DFT results

Within r2SCAN meta-GGA, Sb4AlP2As3 in I-4m2 is found to have an electronic density of states near the Fermi level (within about 0.2 eV) of 0.369 states/eV per atom.
Mg4TeSe3 in R3m (-3% biaxial strain in the (0001) plane) was studied in RPBE, where its theoretical band-gap energy equals 1.48 eV.
Within DFT-LDA, ordered SnSe0.5S1.5 in R-3m (remark: doubtful: it includes the strain energy of another functional's geometry) is found to have a formation energy of -0.46 eV per atom.
In2Ga3AuSb6 in P3m1 was studied in r2SCAN+D3(BJ), where its electronic density of states near the Fermi level (within about 0.4 eV) equals 0.261 states/eV per atom.
TaMo5 in Cmmm (+2% biaxial strain parallel to (001), zero out-of-plane strain) was studied in vdW-DF-cx (remark: doubtful: the average over energy may be far from the value at the Fermi level itself, and can even change the other way), where its electronic density of states near the Fermi level (within about 0.2 eV) equals 0.554 states/eV per atom.
KLi2CrO3 in Pnma was studied in PBE+U, where its formation energy equals -1.92 eV per atom.
Within DFT (PBE), Pd2NiCd in Pmm2 (non-spin-polarized) (remark: doubtful: it includes the strain energy of another functional's geometry) is found to have a ΔE relative to the ferromagnetic (FM) start of 11.10 meV per Ni atom.
SnSi3Ge4 in P3m1 (+3.6% biaxial strain in the (0001) plane, other dimensions held) was studied in DFT (PBE), where its mean distance to the closest neighbouring atom equals 2.505 Å, its minimum distance from Sn to its nearest neighbors equals 2.635 Å and its first-shell Sn bond distance (max.) equals 2.710 Å.
Within MACE-MPA-0 (machine-learned potential), Li2MgPb in Fm-3m is found to have an average volume per atom of 20.2 Å³/atom. Experiment gives it a volume of 19.49 Å³/atom (diffraction).
Within DFT (PBE), Fe2CoPdNi4 in C2/m (uniaxially strained by -0.75% along [010]) is found to have a theoretical band-gap energy of 0.00 eV.
ordered Ge0.875Si0.125 in C2/m (+1% biaxial strain parallel to (001), zero out-of-plane strain) was studied in DFT (PBEsol) (remark: doubtful: the gap is so narrow that the bands may be crossed or inverted), where its theoretical minimum direct energy gap equals 0.102 eV.
Within r2SCAN meta-GGA, PbRuO3 in Pm-3m (remark: doubtful) is found to have an average volume per atom of 12.4 Å³/atom.
YB2 (yttrium diboride) in P6/mmm (constrained to the MgB2 lattice) was studied in TPSS, where its electronic density of states near the Fermi level (within about 0.2 eV) equals 0.410 states/eV per atom and its avg. Fermi velocity v_F equals 5.549 10⁵ m/s.
Nb4BPTe2 in P-3m1 was studied in SevenNet-l3i5 (machine-learned potential), where its elastic stiffness c44 equals 45.12 GPa.
ordered Mg0.25Cd0.5Zn0.25Te in Pm was studied in DFT (PBEsol) (remark: doubtful), where its ε_s equals 11.1.
Heusler Ni2MnSn in Fm-3m was studied in AM05, where its total magnetic moment per atom equals 1.00 Bohr magnetons per atom. In the lab, Ni2MnSn (Fm-3m) shows a saturation moment per atom of 1.05 μB (L21, spontaneous magnetisation at 4.2 or 5 K).